Simulation summary

| Crystal | Symmetry | System | Functional | Theoretical electronic band gap [eV] | experimental value |
|---|---|---|---|---|---|
| LiI | Fm-3m | (110) surface, 8.4 Å film | evGW0@r²SCAN | 6.65 | bulk LiI (Fm-3m): band gap 6.4 eV |